Q: What does PBEsol+D3(BJ) give for SnSi3O8 (P2/m) (+1.5% uniaxial strain along [001])?
A: The mean electron effective mass is 0.42 electron masses.

Q: What does DFT-LDA give for MgGeN2 (P3m1) (-1.5% biaxial strain in the (0001) plane)?
A: The theoretical band gap is 0.52 eV.
Measurements on MgGeN2 (Pna21) find a band gap of 4.28 eV (film, optical transmittance).

Task: estimate the CHGNet 0.3.0 (machine-learned potential) result for Ba2TaZrO6 (P4/mmm) (at 2.5 GPa).
Answer: volume 14.5 Å³ per atom

Q: What does revTPSS give for MoNiBa2Se6 (Fm-3m, No. 225)?
A: The density of states within about 0.2 eV of the Fermi level is 0.746 states/eV per atom, the spin polarisation near the Fermi level is 20.91 % and the largest spin moment on one atom is 1.091 μB.

Q: What does RPBE give for beta-Ga2O3?
A: The theoretical band gap is 2.39 eV.
Experimentally, it has a band gap of 4.85 eV (300 K).

Q: What does GGA-PBEsol give for bunsenite (NiO) (-0.8% biaxial strain in the (110) plane) (remark: not the ground state)?
A: The net magnetic moment is 0.79 μB per atom.

Q: What does r2SCAN+D3(BJ) give for Hg3SO6 (P3121) (-1.2% biaxial strain in the (0001) plane)?
A: The hole mass (harmonic mean over directions) is 1.572 m_e, the energy relative to the unstrained cell is 2.681 meV/atom and the mean in-plane stress, positive in tension is -2.261 GPa.

Q: What does LAK give for MoW3Se12 (P4/mmm, No. 123) (remark: doubtful: it includes the strain energy of another functional's geometry)?
A: The formation energy is 0.33 eV per atom.

Task: estimate the GGA-PBE result for WSiC2 (P3m1, No. 156).
Answer: volume 11.7 Å³ per atom

Task: estimate the GGA-PBEsol result for Nb3Na2S6Te (P-62m, No. 189).
Answer: formation energy -1.17 eV per atom

Q: What does PBE+D3(BJ) give for Mg2PbI6 (R3m, No. 160) (-0.8% uniaxial strain along [0001])?
A: The volume is 35.8 Å³ per atom.

Task: estimate the DFT-LDA result for SiSn (Pm-3m, No. 221) (remark: doubtful).
Answer: density of states within about 0.2 eV of the Fermi level 0.527 states/eV per atom

Q: What does DFT-LDA give for H4FeMnO4 (P2/m, No. 10) (remark: not the ground state)?
A: The largest spin moment on one atom is 4.465 μB.

Q: What does revTPSS give for CdS (P6_3mc, No. 186)?
A: The mean electron effective mass is 0.13 electron masses.
When CdS (phase not stated) is measured, the electron mass is 0.2 m_e (isotropic).

Task: estimate the WC result for simple cubic Bi.
Answer: density of states within about 0.2 eV of the Fermi level 0.593 states/eV per atom and mean Fermi velocity 15.81 10⁵ m/s

Q: What does GGA-PBEsol give for TiO2 (P4_2/mnm, No. 136) (on the lattice of ZrO2)?
A: The elastic constant C33 is 214.5 GPa, the elastic constant C44 is 70.95 GPa, the Poisson's ratio (Hill average) is 0.093, the longitudinal speed of sound in a polycrystal is 5.962 km/s, the transverse speed of sound in a polycrystal is 3.995 km/s and the elastic Debye temperature is 556.4 K.
As measured, unstrained TiO2 (rutile, P42/mnm) has a Poisson's ratio of 0.28, a longitudinal speed of sound of 9.253 km/s (single crystal, 298 K, Hill average from single-crystal constants, ultrasonic pulse), a transverse speed of sound of 5.14 km/s (polycrystal) and a Debye temperature of 780.1 K (298 K, from elastic constants, Hill average of single-crystal elastic constants, ultrasonic pulse).

Q: What does r2SCAN meta-GGA give for FeTl2O2 (Ibam, No. 72)?
A: The largest spin moment on one atom is 3.610 μB.

Q: What does rev-vdW-DF2 give for 1T-TiSe2 (P-3m1, No. 164) (at 6 GPa)?
A: The density of states within about 0.2 eV of the Fermi level is 0.333 states/eV per atom and the mean Fermi velocity is 4.546 10⁵ m/s.

Task: estimate the GGA-PBEsol result for Na3AsSe4 (P-42_1c, No. 114).
Answer: formation energy -0.68 eV per atom

Q: What does PET-OMat-S (machine-learned potential) give for Ga2Ni2YC (I4/mmm, No. 139) (remark: without LO-TO splitting)?
A: The highest zone-center phonon frequency is 714 cm⁻¹.

Task: estimate the DFT-LDA result for Al7N2P3As2 (Imm2, No. 44) (+3% uniaxial strain along [001], other dimensions held) (remark: doubtful: the gap is so narrow that the bands may be crossed or inverted).
Answer: theoretical band gap 0.13 eV

Q: What does MACE-MPA-0 (machine-learned potential) give for SnPb2Te4 (Ama2, No. 40)?
A: The bulk modulus is 15 GPa.

Task: estimate the GGA-PBEsol result for TaGaO4 (P1, No. 1).
Answer: theoretical smallest direct gap 4.074 eV

Q: What does r2SCAN meta-GGA give for Ga3In5Se8 (P3m1, No. 156) (remark: doubtful: it includes the strain energy of another functional's geometry)?
A: The formation energy is -0.66 eV per atom.